First-principles data

When WBe8Si7As12P4 in P1, No. 1 is calculated with HSE06, the computed band gap is 1.0 eV. We ran HSE06 on the aluminum tin vanadium oxide Al16Sn7VO32 in Cm, No. 8 and found that its computed band gap is 3.2 eV. We ran HSEsol on InTe in I4/mcm and found that its computed band gap is 0.0 eV. Experimentally, it has a band gap of 0.22 eV (polycrystal, optical absorption). We ran r2SCAN+rVV10 on LiHfON in P4/mmm and found that its computed band gap is 0.2 eV.